Calculated properties

Formula, Symmetry, System, measured, Method, Remark, Result
Ti4Pt3, R-3, "molybdenum substitutional on titanium (site 2 of 3), on 1 of 16 sublattice sites", -, HSE06 hybrid DFT, -, mean density of states in a window of roughly ±0.4 eV centred on EF 0.596 states/eV per atom
LuCuAl, P-62m, "(10-10) surface plane, thickness t = 12.1 Å", -, HSE06 hybrid DFT, -, calculated E_gap 0.00 eV
Zn2ZrGe2, Cmcm, "(110) surface plane, thickness t = 11.2 Å", -, BLYP, -, mean density of states in a window of roughly ±0.2 eV centred on EF 0.398 states/eV per atom
Ti3Cu4Si2, P-62m, "(10-10) surface plane, thickness t = 5.2 Å", -, DFT (PBEsol), -, work function 3.78 eV
HfTaNb2S8, C2/m, "2D form, thickness 1 layer", -, r2SCAN meta-GGA, -, mean density of states in a window of roughly ±0.2 eV centred on EF 0.358 states/eV per atom
alpha-GaF3, -, "(10-10) surface plane, thickness t = 7.2 Å", -, HISS, -, CBM depth below vacuum 4.53 eV
Pd5Ag7, C2/m, "(100) surface plane, thickness t = 6.4 Å", -, DFT (PBEsol), -, γ_surf 1.41 J m⁻²
4H-Ag, -, -, "a = 2.886, c = 10 Å (diffraction)", r2SCAN meta-GGA, -, a 2.902 Å; c 9.500 Å
Pt5InBi, P4/mmm, "neutral Pt vacancy (12-fold site), 28-atom cell, from the pure elements", -, r2SCAN+SOC, doubtful: it includes the strain energy of another functional's geometry, ΔEf 0.56 eV
Ti2VSi2Ge, Cmmm, "neutral vanadium on the germanium site, 36-atom supercell", -, DFT-LDA, -, mean density of states in a window of roughly ±0.4 eV centred on EF 0.782 states/eV per atom
Ti3In, Pm-3n, "neutral indium monovacancy, 32-atom supercell", -, r2SCAN meta-GGA, -, mean density of states in a window of roughly ±0.4 eV centred on EF 1.377 states/eV per atom
Ti4Co7Ge3Si3, R3m, "gold substitutional on cobalt (12-fold site), on 1 of 14 sublattice sites", -, r2SCAN+rVV10, -, substitution energy E_sub 1.79 eV
In3GaSe3S, Pm, -, -, HSE06+D3(BJ), doubtful: it includes the strain energy of another functional's geometry, formation energy -0.63 eV per atom
Ge5Si4C, R3m, "(11-20) surface plane, thickness t = 7.6 Å", -, HSE06 hybrid DFT, -, "calculated direct gap Eg,dir 0.336 eV"
In3GaAl3P7, Cm, "neutral P vacancy (site 7 of 7), 42-atom cell, from the pure elements", -, r2SCAN meta-GGA, -, ΔEf 2.47 eV
Mg2YSnN, P4/mmm, "neutral tin on the magnesium site, 30-atom supercell, elemental reference states", -, r2SCAN+SOC, -, ΔEf 2.50 eV